Simulation summary

## HfMoS4, sheet
PBEsol results
nearest-neighbor distance averaged over all atoms: 2.434 angstrom
thickness d from the bottommost to the topmost atom: 3.158 angstrom
lattice parameter a: 3.283 angstrom
lattice constant b: 5.810 angstrom
average distance from the Hf site to its 6 nearest neighbors: 2.519 angstrom

## ordered Hf₀.₂₅Ti₀.₇₅O₂ (space group P2), (001) in-plane biaxial strain of +3%
GLLB-SC results
remark: doubtful
electron effective mass: 3.64 m_e

## AlScO₃ (space group R3̄), ordered, space group R3, 36% unlike pairs
SevenNet-0 (machine-learned potential) results
transverse elastic wave velocity in the polycrystal: 4.661 km s⁻¹
θD from elastic constants: 712.9 K
measured: AlScO3 (perovskite, Pnma): transverse speed of sound 5.72 km/s (isotropic aggregate value)

## NiIr₂Si₆ (space group I4/mmm)
LDA (VWN) results
mean density of states in a window of roughly ±0.2 eV centred on EF: 0.271 states/eV per atom

## LiC (space group Immm), under biaxial strain of -2.25% in the (100) plane, other dimensions fixed
GLLB-SC results
theoretical bandgap: 5.8 eV

## FeSi-type RuSi (space group P213)
PBEsol results
theoretical lowest direct band-gap energy E_dir: 0.324 eV
measured: band gap 0.26 eV (electrical transport)

## PdSeS (space group P21/c), +1% uniaxial strain along [001]
rev-vdW-DF2 results
atomic volume: 20 Å3/atom

## AgNiAu₂ (space group F4̄3m)
PBEsol results
ΔEf: 0.1 eV atom⁻¹

## La2PbS4 (space group I-42d), +1.5% uniaxial strain along [110]
PBE results
hole effective mass (harmonic mean over directions): 1.010 m_e
energy relative to the unstrained structure: 0.665 meV atom⁻¹
longitudinal stress in uniaxial tension (+) or compression (−): 0.589 GPa

## Co₉Fe (space group P6̄m2), [11̄00] axis strained uniaxially by +4.5%
PBEsol results
magnetization M: 1.7 Bohr magnetons per atom

## HfZn₂SiO₆ (space group P2₁/c)
LDA results
remark: doubtful: it includes the strain energy of another functional's geometry
ΔEf: -2.6 eV atom⁻¹

## MoRe₂O₉ (space group Cmmm)
CHGNet 0.3.0 (machine-learned potential) results
bulk elastic modulus: 142 GPa

## NbP (space group I4₁md)
PBE results
arithmetic mean of the Voigt and Reuss shear moduli: 101.7 GPa
Hill-averaged Young's modulus: 258.7 GPa
stiffness matrix element C11: 320.6 GPa
stiffness matrix element C12: 153.4 GPa
stiffness matrix element C13: 127.9 GPa
stiffness matrix element C33: 256.9 GPa
measured: C11 350 GPa (tetragonal non-centrosymmetric, single crystal, 77 K, ultrasound pulse-echo), C33 280 GPa (tetragonal, 1.8 K, ultrasound pulse-echo with density)

## BaCaYBiO6 (space group F-43m)
MACE-MPA-0 (machine-learned potential) results
ΔEf: -2.4 eV atom⁻¹

## Au₅Sr (space group P6/mmm)
PBEsol results
atomic volume: 21 Å3/atom
measured: volume 21.10 Å³/atom (diffraction)

## Ge3Si13 (space group Cm), +0.8% biaxial strain in the (001) plane
PBEsol results
hole effective mass (harmonic mean over directions): 0.187 m_e

## Sn₂Ir (space group Fm3̄m)
PBEsol results
remark: without LO-TO splitting
maximum zone-center phonon frequency (no LO-TO splitting): 152 cm⁻¹

## SiO2 (space group Cc), +2.4% shear strain between [100] and [010]
LDA results
theoretical bandgap: 6.3 eV
measured: unstrained SiO2 (amorphous, fused silica): band gap 9.0 eV (298 K)

## CdZn4Te5 (space group I-4m2), +1% biaxial strain in the (001) plane
bond-order (force field) results
atomic volume: 29 Å3/atom

## rock-salt GaN (space group Fm3̄m)
LAK results
Voigt-Reuss-Hill Poisson ratio ν_VRH: 0.242
longitudinal sound speed in the polycrystalline material: 6.834 km s⁻¹
transverse elastic wave velocity in the polycrystal: 3.989 km s⁻¹
θD from elastic constants: 619.7 K
measured: GaN (P63mc): Poisson's ratio 0.183 (298 K), longitudinal speed of sound 7.8 km/s (from the single-crystal elastic constants), transverse speed of sound 4.444 km/s (single crystal, average of measured single-crystal elastic constants), Debye temperature 600 K (298 K)

## InSb₃Se₂Te₄ (space group Cm)
vdW-DF-cx results
atomic volume: 31 Å3/atom

## MoO₃ (space group Ama2), at the lattice parameters of CrO₃
LDA results
remark: doubtful
electron effective mass: 4.46 m_e

## ordered Ta₀.₅Nb₀.₅Co₂ (space group F4̄3m), antiferromagnetic order between adjacent (001) planes
PBEsol results
mean density of states in a window of roughly ±0.2 eV centred on EF: 1.539 states/eV per atom
energy difference ΔE relative to the calculation started from ferromagnetic (FM) order: 0.01 meV per Co atom

## RuCoGeSi (space group Pmn2₁)
TPSS results
magnetization M: 0.1 Bohr magnetons per atom